Task: estimate the r2SCAN result for Va<sub>O</sub>[0] (site 2 of 2) in MgMnSe<sub>2</sub>O<sub>8</sub> [I-4m2] (36-atom supercell).
Answer: total spin moment per cell 15 Bohr magnetons and largest atomic spin magnetic moment 4.573 Bohr magnetons

Task: estimate the r2SCAN result for Va<sub>Ca</sub>[0] in RbCaCl<sub>3</sub> [R3c] (40-atom supercell).
Answer: total spin moment per cell 2 Bohr magnetons and largest atomic spin magnetic moment 0.236 Bohr magnetons

Q: What does r2SCAN give for a neutral Co vacancy in Be4CoAl [F-43m] (48-atom cell)?
A: The total spin moment per cell is 0.984 Bohr magnetons and the largest atomic spin magnetic moment is 0.173 Bohr magnetons.

Task: estimate the r2SCAN result for Fe substituting for V (10-fold site) in SrV3O7 [Pmmn] (1 in 12).
Answer: total spin moment per cell 15 Bohr magnetons and largest atomic spin magnetic moment 3.569 Bohr magnetons

Q: What does r2SCAN give for K<sub>Sr</sub>[0] in KSrBrI<sub>2</sub> [Cmcm] (30-atom supercell)?
A: The total spin moment per cell is 1 Bohr magnetons and the largest atomic spin magnetic moment is 0.178 Bohr magnetons.

Q: What does HSE06 give for Va<sub>Ga</sub>[0] (site 5 of 8) in Ga<sub>8</sub>PAs<sub>4</sub>Sb<sub>3</sub> [Cm] (32-atom supercell) (remark: doubtful)?
A: The total spin moment per cell is 0.500 Bohr magnetons and the largest atomic spin magnetic moment is 0.201 Bohr magnetons.

Task: estimate the r2SCAN result for N substituting for O (site 5 of 8) in Hf2SnGeO8 [Pm] (1 in 16).
Answer: total spin moment per cell 1 Bohr magnetons and largest atomic spin magnetic moment 0.699 Bohr magnetons

Q: What does mBEEF give for Cr substituting for Ta in KTaO3 [Pm-3m] (12.5% Cr)?
A: The total spin moment per cell is 1 Bohr magnetons and the largest atomic spin magnetic moment is 1.066 Bohr magnetons.

Task: estimate the LDA result for Re<sub>Mg</sub> in wolframite-type MgWO<sub>4</sub> (1 of 4 replaced).
Answer: total spin moment per cell 0.990 Bohr magnetons and largest atomic spin magnetic moment 0.775 Bohr magnetons

Q: What does vdW-DF-cx give for P<sub>Se</sub> (site 1 of 2) in NbSe<sub>2</sub>Br<sub>2</sub> [C2/m] (1 of 20 replaced)?
A: The total spin moment per cell is 0.998 Bohr magnetons and the largest atomic spin magnetic moment is 0.365 Bohr magnetons.

Task: estimate the HISS result for Rb on the K site in K2LiNiF6 [Fm-3m] (1 in 6).
Answer: total spin moment per cell 3 Bohr magnetons and largest atomic spin magnetic moment 0.859 Bohr magnetons

Task: estimate the PBEsol result for In<sub>Ti</sub> (site 2 of 2) in Sr<sub>2</sub>Ti<sub>3</sub>O<sub>8</sub> [C2/m] (1 of 6 replaced).
Answer: total spin moment per cell 0.994 Bohr magnetons and largest atomic spin magnetic moment 0.134 Bohr magnetons

Q: What does r2SCAN+rVV10 give for H<sub>i</sub>[0] in LiOsCl<sub>6</sub> [C2/m] (32-atom supercell) (remark: doubtful)?
A: The total spin moment per cell is 0.285 Bohr magnetons and the largest atomic spin magnetic moment is 1.695 Bohr magnetons.

Q: What does mTASK give for Ga<sub>Si</sub> in Mg<sub>3</sub>ZnSi<sub>2</sub>O<sub>8</sub> [P-3m1] (1 of 6 replaced)?
A: The total spin moment per cell is 0.999 Bohr magnetons and the largest atomic spin magnetic moment is 0.139 Bohr magnetons.

Task: estimate the mTASK result for Cr substituting for Zr in cubic BaZrO3 [Pm-3m] (12.5% Cr).
Answer: total spin moment per cell 2.012 Bohr magnetons and largest atomic spin magnetic moment 2.504 Bohr magnetons

Task: estimate the HSE06 result for Va<sub>Sb</sub>[0] (site 3 of 3) in GaAl<sub>5</sub>As<sub>3</sub>Sb<sub>3</sub> [Cm] (24-atom supercell) (remark: doubtful).
Answer: total spin moment per cell 0.500 Bohr magnetons and largest atomic spin magnetic moment 0.060 Bohr magnetons

Task: estimate the vdW-DF result for Sb<sub>W</sub> in BaWO<sub>4</sub> [C2/c] (1 of 4 replaced).
Answer: total spin moment per cell 1 Bohr magnetons and largest atomic spin magnetic moment 0.189 Bohr magnetons

Task: estimate the PBEsol result for Cr<sub>Ge</sub> in Zr<sub>3</sub>GeO<sub>8</sub> [I-42m] (1 of 4 replaced).
Answer: total spin moment per cell 2 Bohr magnetons and largest atomic spin magnetic moment 1.577 Bohr magnetons

Task: estimate the r2SCAN result for Va<sub>P</sub>[0] (site 1 of 2) in Ga<sub>3</sub>NPAs [P3m1] (48-atom supercell) (remark: doubtful: the moment doesn't fit the electron count, so bands are partly filled on this k-mesh).
Answer: total spin moment per cell 1.187 Bohr magnetons and largest atomic spin magnetic moment 0.121 Bohr magnetons

Q: What does TASK give for Va<sub>In</sub>[0] (site 2 of 4) in In<sub>4</sub>Ga<sub>3</sub>BP<sub>8</sub> [P2] (32-atom supercell) (remark: doubtful: the moment doesn't fit the electron count, so bands are partly filled on this k-mesh)?
A: The total spin moment per cell is 1.565 Bohr magnetons and the largest atomic spin magnetic moment is 0.342 Bohr magnetons.

Q: What does rMS-RPBEl give for Br<sub>O</sub> (site 1 of 6) in Bi<sub>2</sub>S<sub>3</sub>O<sub>12</sub> [C2/c] (1 of 24 replaced)?
A: The total spin moment per cell is 1 Bohr magnetons and the largest atomic spin magnetic moment is 0.336 Bohr magnetons.

Task: estimate the PBEsol+SOC result for a neutral Mn vacancy in Rb3Mn2Br7 [I4/mmm] (24-atom cell) (remark: not the ground state).
Answer: total spin moment per cell 13.01 Bohr magnetons, largest atomic spin magnetic moment 4.127 Bohr magnetons and largest single-atom μ<sub>orb</sub> (magnitude) 0.048 Bohr magnetons

Task: estimate the r2SCAN result for Ag<sub>Mn</sub> in MnGa<sub>2</sub>Se<sub>4</sub> [I-4] (1 of 5 replaced).
Answer: total spin moment per cell 19 Bohr magnetons and largest atomic spin magnetic moment 4.407 Bohr magnetons

In the lab, Fe2B (I4/mcm) shows an ordered moment of 1.9 μB (tetragonal CuAl2-type, for Fe).
Q: What does HSE06 give for CuAl2-type Fe<sub>2</sub>B?
A: The total spin moment per cell is 40.82 Bohr magnetons and the largest atomic spin magnetic moment is 2.816 Bohr magnetons.